DFT results

| Crystal | Symmetry | Case | Theory | Remark | Computed band gap [eV] | lab value |
|---|---|---|---|---|---|---|
| Ba2Sr2SeTe3 | Cmmm | - | PBEsol | - | 1.51 | - |
| Nb5Ta6 | #12 | (001) surface, 18.5 Å film | PBEsol | - | 0.00 | - |
| ZnCd2SSe2 | #156 | (11-20) surface, 10.3 Å film | HSE06 | - | 2.42 | - |
| InAu2Sr | #194 | (10-10) surface, 12.4 Å film | PBEsol | - | 0.00 | - |
| NiFeCu2Zr8 | #89 | - | HISS | - | 0.00 | - |
| Ni4Co3V | #139 | (100) surface, 6.9 Å film | PBEsol | doubtful | 0.00 | - |
| Cu3AgNi | #8 | - | HSE06 | - | 0.00 | - |
| SrRu2O6 | P63/mcm | (10-11) surface, 4.1 Å film | mBEEF | - | 0.16 | bulk SrRu2O6 (P-31m): band gap = 0.4 eV (single crystal, 10 K, Ru L3 RIXS) |
| LuYb3O4Cl4 | #6 | - | B3LYP | 4f levels left out | 6.39 | - |
| Al4InPSb4 | #82 | (100) surface, 4.8 Å film | HSEsol | - | 0.00 | - |
| Hg5Zn3Se4Te4 | #8 | - | PBEsol | - | 0.00 | - |
| PbInBa2P | #11 | - | PBEsol | - | 0.00 | - |
| Ta2Co2AlSb | I-42d | - | HSEsol+SOC | - | 1.30 | - |
| HfRb4Te4 | #121 | - | r2SCAN | - | 2.70 | - |
| YGeBi | #63 | (001) surface, 12.4 Å film | r2SCAN | - | 0.00 | - |
| CaPtZnAl2 | I4mm | (100) surface, 10.3 Å film | HSE06 | - | 0.00 | - |